Simulation summary

Task: estimate the PET-OMat-S+D3(BJ) (machine-learned potential) result for Al2NP [R3m] (+2% biaxial strain in the (0001) plane, other dimensions held) (remark: without LO-TO splitting).
Answer: top zone-centre optical mode 630 cm^-1

Task: estimate the DFT (PBE) result for Hf2TiVS8 [Pm].
Answer: total magnetic moment per atom 0.08 μB/atom

Q: What does SevenNet-l3i5 (machine-learned potential) give for Y3Sc2InN6 [Cm] (+1% biaxial strain in the (001) plane)?
A: The strain-induced change in total energy is 2.806 meV per atom and the mean in-plane stress σ∥ (positive = tensile) is 3.287 GPa.

Task: estimate the DFT-LDA result for ordered W0.5Mo0.5Se0.5Te1.5 [P3m1] (+2.25% shear strain between [11-20] and [1-100]).
Answer: calculated band gap 0.61 eV

Task: estimate the LAK result for Ca5OS4 [I4/mmm].
Answer: calculated band gap 2.85 eV

Task: estimate the revPBE result for CdZn5S6 [P3m1].
Answer: enthalpy of formation -0.71 eV per atom

Q: What does DFT (PBEsol) give for NaGa4 [I4/mmm] (-2.4% biaxial strain in the (001) plane)?
A: The mean atomic volume is 19.1 Å³/atom.
In experiments on unstrained NaGa4 (I4/mmm), the volume is 20.17 Å³/atom (diffraction).

Task: estimate the DFT (PBE) result for NbMoN2 [R-3m] (remark: without LO-TO splitting).
Answer: top zone-centre optical mode 523 cm^-1